First-principles data

Task: estimate the MACE-MPA-0 (machine-learned potential) result for ordered In0.5Ga0.5N (P3m1).
Answer: V/N 13.8 A^3/atom

Task: estimate the DFT-PBEsol result for C3Nb2Zr (P-3m1).
Answer: ρ × λ parallel to the c axis 11.25 10⁻¹⁶ Ω m²

Q: What does DFT-PBEsol give for L12 Pd3Ti (Pm-3m) (remark: doubtful)?
A: The λep is 0.067.

Task: estimate the DFT (r2SCAN) result for ordered Ta0.5Nb0.5C (P-6m2) (remark: without LO-TO splitting).
Answer: highest phonon wavenumber at q = 0 (without LO–TO splitting) 673 cm^-1

Task: estimate the PBE+D3(BJ) result for rock salt gallium monotelluride.
Answer: density of states N(E) averaged over approximately EF ± 0.2 eV 0.392 states/eV per atom and mean carrier speed at the Fermi energy 11.59 10⁵ m/s

Q: What does DFT (r2SCAN) give for CuLaSe2 (R-3m)?
A: The V/N is 33.5 A^3/atom.
In the lab, CuLaSe2 (P21/c) shows a volume of 23.06 Å³/atom (diffraction).

Task: estimate the DFT-PBEsol result for MoSi2-type PdTi2 (I4/mmm).
Answer: lattice parameter a 3.089 Å, lattice constant c 9.778 Å, crystal density 7.196 g/cm3 and mean nearest-neighbor separation 2.710 Å
Experimentally, it has a = 3.096, c = 10.104 Å (C11b).

Task: estimate the DFT (r2SCAN) result for Mo2N2TaW (P4mm).
Answer: ΔHf -0.53 eV/atom

Q: What does GW (G0W0@PBE) give for wurtzite beryllium monoxide (P6_3mc) (external pressure of 5 GPa)?
A: The calculated lowest direct bandgap is 10.66 eV.
When BeO (P63mc) at ambient pressure is measured, the band gap is 10.5 eV.

Task: estimate the WC result for lithium niobite (LiNbO2) (P6_3/mmc) (ε_biax = -0.75% in the (0001) plane).
Answer: calculated lowest direct bandgap 1.724 eV

Task: estimate the DFT-PBEsol result for NiAs-type titanium monoarsenide (P6_3/mmc).
Answer: density of states N(E) averaged over approximately EF ± 0.2 eV 0.818 states/eV per atom, orientationally averaged unscreened plasma frequency 3.433 eV, in-plane Drude plasma frequency 3.004 eV, free-carrier plasma energy in the c direction 4.161 eV, direction-averaged ρλ 13.11 10⁻¹⁶ Ω m² and ρ0λ within the basal plane 17.01 10⁻¹⁶ Ω m²

Q: What does PET-OMAD-S (machine-learned potential) give for BaSr (P4/mmm)?
A: The V/N is 55.8 A^3/atom.

Task: estimate the DFT (r2SCAN) result for 3C-carborundum.
Answer: crystal density 3.224 g/cm3, mean nearest-neighbor separation 1.886 Å, lattice parameter a 4.355 Å and shortest distance between silicon and a neighbouring atom 1.886 Å
Experiment gives it a density of 3.217 g/cm³ (β, zincblende, x-ray) and a = 4.36 Å (β, cubic, 300 K).

Task: estimate the PET-OMAD-S (machine-learned potential) result for TaTiRh6 (Fm-3m).
Answer: B0 255 GPa

Q: What does DFT-PBE give for PdAs2 (Pa-3)?
A: The density of states N(E) averaged over approximately EF ± 0.4 eV is 0.252 states/eV per atom.

Q: What does hybrid DFT (HSE06) give for BaAuSb (P63/mmc)?
A: The calculated energy band gap is 0.00 eV.

Task: estimate the DFT-PBEsol result for C3Si2Ti (I-4m2).
Answer: ΔHf -0.11 eV/atom

Q: What does EAM (force field) give for MoTaW2 (P4/mmm)?
A: The V/N is 16.3 A^3/atom.

Task: estimate the PET-OMAD-S (machine-learned potential) result for sudburyite (palladium monoantimonide) (P6_3/mmc) (ε_biax = +3% in the (0001) plane).
Answer: energy difference ΔE with respect to the unstrained lattice 15.46 meV atom⁻¹ and direction-averaged in-plane stress σip (positive for tension) 4.041 GPa

Q: What does PET-OMAD-S (machine-learned potential) give for chalcopyrite CuGaSe2 (I-42d)?
A: The second-order elastic constant C44 is 38.38 GPa, the Poisson's ratio (Hill) is 0.319, the polycrystalline longitudinal sound velocity is 4.289 km/s, the isotropic aggregate VS is 2.209 km/s and the θD from the mean sound velocity is 264.9 K.
Experimentally, it has a Debye temperature of 275 K (chalcopyrite).

Q: What does WC give for NaCl-type rubidium iodide?
A: The calculated energy band gap is 3.85 eV.
When RbI (Fm-3m) is measured, the band gap is 6.1 eV (rocksalt).

Q: What does PBEsol+D3(BJ) give for boron monophosphide (BP) (P6_3/mmc)?
A: The density of states N(E) averaged over approximately EF ± 0.2 eV is 0.257 states/eV per atom, the mean carrier speed at the Fermi energy is 10.45 10⁵ m/s and the total energy per atom referenced to the wurtzite (B4) structure is 1067 meV atom⁻¹.

Task: estimate the DFT (r2SCAN) result for CdCsH3 (Pm-3m).
Answer: crystal density 5.179 g/cm3, mean nearest-neighbor separation 2.329 Å, lattice parameter a 4.302 Å and mean distance between the hydrogen site and the 2 closest atoms 2.151 Å

Task: estimate the DFT-PBE result for B20 AlPt (P2_13) (external pressure of 6 GPa).
Answer: density of states N(E) averaged over approximately EF ± 0.2 eV 0.157 states/eV per atom

Task: estimate the DFT-PBEsol result for AlB2-type magnesium diboride (P6/mmm).
Answer: lattice parameter a 3.061 Å, lattice constant c 3.505 Å, crystal density 2.681 g/cm3 and mean nearest-neighbor separation 2.008 Å
Experimentally, it has a = 3.086, c = 3.521 Å (polycrystal, 298 K, sintered 1100 C 1 h, XRD Rietveld refinement) and a density of 2.57 g/cm³.

Task: estimate the r2SCAN+D3(BJ) result for zinc monoselenide (ZnSe) (external pressure of 0.5 GPa).
Answer: calculated lowest direct bandgap 1.970 eV
When ZnSe (F-43m) at ambient pressure is measured, the band gap is 2.8 eV (bulk).

Task: estimate the DFT-PBEsol result for AlBN2 (R3m) (-1% uniaxial strain along [0001]).
Answer: lowest optical phonon frequency at Γ (imaginary shown as negative) 300.2 cm^-1, Tr(κL)/3 at 300 K 30.69 W/mK, κL perpendicular to c at 300 K 26.32 W/mK and isotropic average of the lattice thermal conductivity tensor at 300 K in the absence of isotopic disorder 31.04 W/mK

Q: What does DFT-PBEsol give for Re2W3 (R-3m)?
A: The ΔHf is 0.08 eV/atom.

Task: estimate the DFT-PBEsol result for rock salt barium monosulfide (Fm-3m) (ε_biax = +1% in the (001) plane).
Answer: B0 43 GPa
In the lab, unstrained BaS (Fm-3m) shows a bulk modulus of 55.1 GPa (diamond-anvil powder XRD).

Task: estimate the PET-OMat-S (machine-learned potential) result for CoCuGa2 (Fm-3m) (remark: without LO-TO splitting).
Answer: highest phonon wavenumber at q = 0 (without LO–TO splitting) 190 cm^-1

Q: What does SevenNet-l3i5 (machine-learned potential) give for Ni2Ti3 (P-3m1)?
A: The ΔHf is -0.18 eV/atom.

Task: estimate the PET-OMAD-S (machine-learned potential) result for wurtzite cadmium monosulfide (P6_3mc) (external pressure of 3 GPa).
Answer: V/N 23.7 A^3/atom
In the lab, CdS (P63mc) at ambient pressure shows a volume of 25.12 Å³/atom (diffraction).